DFT results

r2SCAN gives tetragonal ordered Sn0.5Si0.5P [No. 122] an average DOS within approximately ±0.2 eV of the Fermi level of 0.118 states/eV per atom.

PBEsol gives tetragonal Ta5Rh2 [No. 139] an average DOS within approximately ±0.2 eV of the Fermi level of 0.964 states/eV per atom, a Hill shear modulus of 71.05 GPa, a Hill-averaged Young's modulus of 192.4 GPa, an elastic constant C11 of 288.0 GPa, an elastic constant C12 of 181.2 GPa and an elastic constant C13 of 188.7 GPa.

LDA predicts that FeB-type TiSi [Pnma] (+1% biaxial strain in the (001) plane, other dimensions held) has an average DOS within approximately ±0.2 eV of the Fermi level of 0.321 states/eV per atom.

r2SCAN predicts that SrCa2Au3 [P4/mmm] (on the lattice of SrCa2Zn3) has an average DOS within approximately ±0.2 eV of the Fermi level of 0.695 states/eV per atom, a direction-averaged ω_p of 5.766 eV, a ħω_p,ab of 6.005 eV, a Drude ħω_p (c-axis component) of 5.253 eV, a product of resistivity and electron mean free path, averaged over directions of 10.95 10⁻¹⁶ Ω m² and a basal-plane ρλ of 10.30 10⁻¹⁶ Ω m².

HSE06 predicts that Ta2HfB6 [P6/mmm] has an average DOS within approximately ±0.2 eV of the Fermi level of 0.224 states/eV per atom.

vdW-DF3-opt1 predicts that cubic Ca2CuGa [No. 225] has an average DOS within approximately ±0.2 eV of the Fermi level of 0.641 states/eV per atom and a mean carrier speed at the Fermi energy of 5.750 10⁵ m/s.

r2SCAN gives trigonal ordered Sn0.25Ge0.75 [No. 156] ([11-20] axis strained uniaxially by -1%) an average DOS within approximately ±0.2 eV of the Fermi level of 0.048 states/eV per atom, an energy relative to the unstrained structure of 0.960 meV atom⁻¹ and a uniaxial tensile stress (negative in compression) of -1.082 GPa.

LDA gives rock-salt ZrN [No. 225] (-1.5% isotropic strain within the (111) plane) an average DOS within approximately ±0.2 eV of the Fermi level of 0.312 states/eV per atom, a mean carrier speed at the Fermi energy of 10.40 10⁵ m/s, a direction-averaged ω_p of 8.920 eV, a ħω_p,ab of 8.947 eV, a Drude ħω_p (c-axis component) of 8.866 eV and a product of resistivity and electron mean free path, averaged over directions of 6.699 10⁻¹⁶ Ω m². As measured, ZrN (Fm-3m) has a plasma energy of 8.08 eV (film, Drude-Lorentz fit to a published dielectric function) and a plasma energy of 7.66 eV (film, 295 K, Drude-Lorentz fit to published optical spectra).

HISS predicts that orthorhombic Nb3RuCN2 [No. 44] has an average DOS within approximately ±0.2 eV of the Fermi level of 0.388 states/eV per atom.

LDA predicts that cubic Pd7Al [No. 225] (cell parameters taken from Ag7Al) has an average DOS within approximately ±0.2 eV of the Fermi level of 1.603 states/eV per atom.

r2SCAN predicts that rutile RuO2 ([100] axis strained uniaxially by +0.5%) has an average DOS within approximately ±0.2 eV of the Fermi level of 0.508 states/eV per atom, a direction-averaged ω_p of 3.417 eV, a product of resistivity and electron mean free path, averaged over directions of 13.87 10⁻¹⁶ Ω m², an energy relative to the unstrained structure of 0.081 meV atom⁻¹ and a uniaxial tensile stress (negative in compression) of 0.470 GPa. When unstrained RuO2 (P42/mnm) is measured, the plasma energy is 5.22 eV (Drude term of Drude-Lorentz fit, bulk).

r2SCAN predicts that orthorhombic CaIrCu [No. 74] (cell parameters taken from CaIrPd) has an average DOS within approximately ±0.2 eV of the Fermi level of 0.707 states/eV per atom, a direction-averaged ω_p of 3.965 eV and a product of resistivity and electron mean free path, averaged over directions of 14.02 10⁻¹⁶ Ω m².

TM predicts that cubic VCo [No. 221] (cell parameters taken from VRu) has an average DOS within approximately ±0.2 eV of the Fermi level of 0.671 states/eV per atom, a mean carrier speed at the Fermi energy of 2.604 10⁵ m/s, a degree of spin polarisation around E_F of 67.71 % and a maximum site-projected spin moment of 1.449 Bohr magnetons.

WC predicts that orthorhombic Nb2WSi6 [No. 21] has an average DOS within approximately ±0.2 eV of the Fermi level of 0.332 states/eV per atom.

PBEsol predicts that hexagonal Y3CuZn2Al3 [No. 189] has an average DOS within approximately ±0.2 eV of the Fermi level of 0.544 states/eV per atom, a Hill shear modulus of 50.22 GPa, a Hill-averaged Young's modulus of 125.5 GPa, an elastic constant C11 of 137.0 GPa, an elastic constant C12 of 38.53 GPa and an elastic constant C13 of 71.20 GPa.

rMS-RPBEl predicts that hexagonal Zr4GeC2S [No. 187] has an average DOS within approximately ±0.2 eV of the Fermi level of 0.348 states/eV per atom.

HSE06 predicts that cubic ordered Hf0.25Ti0.75C [No. 221] has an average DOS within approximately ±0.2 eV of the Fermi level of 0.066 states/eV per atom.

PBEsol predicts that ScRhCu2 [P4/mmm] has an average DOS within approximately ±0.2 eV of the Fermi level of 0.184 states/eV per atom, a mean carrier speed at the Fermi energy of 5.060 10⁵ m/s, a Hill shear modulus of 66.24 GPa, a Hill-averaged Young's modulus of 174.0 GPa, an elastic constant C11 of 220.4 GPa and an elastic constant C12 of 136.4 GPa.

optPBE-vdW predicts that Sn2SiGe3 [P3m1] has an average DOS within approximately ±0.2 eV of the Fermi level of 0.072 states/eV per atom.

PBEsol+SOC gives cubic TiFeNiAl [No. 216] (+3% isotropic strain within the (001) plane) an average DOS within approximately ±0.2 eV of the Fermi level of 0.774 states/eV per atom, a maximum site-projected spin moment of 0.275 Bohr magnetons and a maximum magnitude of the site-projected orbital moment of 0.008 Bohr magnetons.

PBEsol+SOC predicts that tetragonal Zr4CoAg [No. 123] has an average DOS within approximately ±0.2 eV of the Fermi level of 0.687 states/eV per atom, a maximum site-projected spin moment of 0.836 Bohr magnetons and a maximum magnitude of the site-projected orbital moment of 0.043 Bohr magnetons.

LDA predicts that monoclinic Ti2NbV2Fe [No. 12] (-1.5% isotropic strain within the (100) plane) (remark: doubtful: the average over energy may be far from the value at the Fermi level itself, and can even change the other way) has an average DOS within approximately ±0.2 eV of the Fermi level of 0.895 states/eV per atom.

r²SCAN+rVV10 predicts that tetragonal Pt2AgAu5 [No. 139] ([110] axis strained uniaxially by -3%) has an average DOS within approximately ±0.2 eV of the Fermi level of 0.380 states/eV per atom.

LDA gives hexagonal CdSe [No. 194] an average DOS within approximately ±0.2 eV of the Fermi level of 0.084 states/eV per atom and an energy difference ΔE with respect to the zincblende phase of 115.9 meV atom⁻¹.